Simulation summary

Calculations on CuAu-ordered InGaP2 in P-4m2 (-1% biaxial strain in the (001) plane) with MACE-MPA-0 (machine-learned potential) yield a strain energy per atom of 1.572 meV/atom and an average in-plane stress (tensile positive) of -1.066 GPa.
Calculations on the rubidium palladium carbide Rb2PdC2 in #164 with GGA-PBE yield a calculated bandgap energy of 1.5 eV. As measured, it has an optical gap of 2.77 eV (at the absorption edge's inflection point, at an unstated temperature, by diffuse reflectance, on a powder).
With GGA-PBE, we obtain for La2O2Te in I4/mmm (+3% biaxial strain in the (001) plane) (remark: doubtful) a hole effective mass m_h* harmonically averaged over directions of 0.535 m0.
With LDA, we obtain for the indium gallium nitride In3GaN4 in #115 a V/N of 14 A^3/atom.